Simulation summary

Compound; Symmetry; System; experiment; Method; Remark; Result
Ta3Co2NiSi3; P3m1; -; -; DFT-LDA; -; mean atomic volume 14 A^3/atom
Al2Ga3InSb6; No. 156; -; -; r2SCAN meta-GGA; -; heat of formation -0.2 eV atom⁻¹
Bi4S3Te3; -; two-dimensional crystal, +3% in-plane uniaxial strain perpendicular to the shortest lattice vector; -; HSE06 hybrid DFT; -; theoretical lowest direct band-gap energy E_dir 1.714 eV
Sb2S3; R-3m; -; Sb2S3 (Pnma): bulk modulus = 26.9 GPa (pressure-volume equation of state); SevenNet-l3i5+D3(BJ) (machine-learned potential); -; bulk modulus B0 50 GPa
GaRhHf2; No. 47; -; -; DFT (PBEsol); -; heat of formation -0.6 eV atom⁻¹
TaNbP4; Cm; +1.5% uniaxial strain along [100], other dimensions held; -; DFT (PBE); -; "mean nearest-neighbor separation 2.483 angstrom; minimum first-shell coordination distance d_min of Nb 2.587 angstrom; d_max from Nb to its first coordination shell 2.655 angstrom"
NbRuO4; No. 65; -; -; PW91; without LO-TO splitting; top zone-centre optical mode 661 cm⁻¹
NiB; No. 194; (0001) in-plane biaxial strain of +2%; unstrained NiB (CrB type, Cmcm): density = 7.13 g/cm³; DFT (PBEsol); -; "lattice parameter a 3.410 angstrom; c lattice constant 3.368 angstrom; theoretical density 6.806 g/cm³; mean nearest-neighbor separation 1.913 angstrom; minimum first-shell coordination distance d_min of Ni 2.141 angstrom; d_max from Ni to its first coordination shell 2.141 angstrom"
Cd2ZnMg3S3Se3; No. 8; -; -; r2SCAN meta-GGA; -; "minimum first-shell coordination distance d_min of S 2.366 angstrom; d_max from S to its first coordination shell 2.579 angstrom"
Ti2LaKO6; No. 38; -; -; DFT (PBE); -; heat of formation -3.0 eV atom⁻¹
cubic perovskite PbCsF3; -; under uniaxial strain of +1% in the [001] direction, other dimensions fixed; -; CHGNet 0.3.0+D3(BJ) (machine-learned potential); without LO-TO splitting; top zone-centre optical mode 162 cm⁻¹
Cr2Rh3NaO8; No. 160; -; -; PBE+U; -; largest single-site spin moment (m_max) 3.600 μB
C3Si5; No. 25; -; -; DFT (PBEsol); -; heat of formation 0.5 eV atom⁻¹
fct PtFe; -; (001) in-plane biaxial strain of +1.6%; unstrained PtFe (P4/mmm): volume = 13.70 Å³/atom (diffraction); MEAM (force field); -; mean atomic volume 13 A^3/atom
PtSn3S8; No. 166; -; -; vdW-DF; without LO-TO splitting; top zone-centre optical mode 308 cm⁻¹
NiLi2H4; No. 139; in the unit cell of Li2PdH4; -; DFT (PBE); -; effective mass of electrons 0.44 m₀
SnPbGe2; Pmm2; -0.8% biaxial strain in the (100) plane; -; PET-OMAD-S (machine-learned potential); -; "elastic strain energy 0.712 meV atom⁻¹; mean biaxial stress (tension positive) -0.496 GPa"
NiAg2Al; No. 25; under 12 GPa; -; DFT (PBE); -; electronic DOS in a window of about ±0.2 eV centered on the Fermi energy 0.388 states/eV per atom
In3GaP4; Cm; +0.75% biaxial strain in the (001) plane; In0.75Ga0.25P (P63mc): band gap = 1.6 eV (nanostructure, 10 K, photoluminescence assigned to band-to-band emission); r2SCAN meta-GGA; -; theoretical Eg 0.8 eV
GaAu3Zn3Sb; No. 160; -; -; MACE-MPA-0 (machine-learned potential); without LO-TO splitting; top zone-centre optical mode 175 cm⁻¹
ZnCd4Te5; No. 44; -; -; Stillinger-Weber (force field); -; mean atomic volume 33 A^3/atom
W2F5; No. 74; -; -; DFT (PBE); doubtful: the cells may be in different spin or electronic states, so their differences needn't come from the stated change; "theoretical density 5.994 g/cm³; mean nearest-neighbor separation 1.993 angstrom; lattice parameter a 7.894 angstrom; lattice constant b 8.059 angstrom; c lattice constant 8.060 angstrom; W-site bond distance averaged over the first neighbor shell 2.007 angstrom"
PtNbSe4; No. 10; -; -; GFN1-xTB (tight binding); -; electronic DOS in a window of about ±0.2 eV centered on the Fermi energy 1.087 states/eV per atom
GdLaAg4Sn4; P4mm; +2% biaxial strain in the (110) plane, other dimensions held; -; DFT (PBEsol); -; net magnetic moment μ 0.7 Bohr magnetons per atom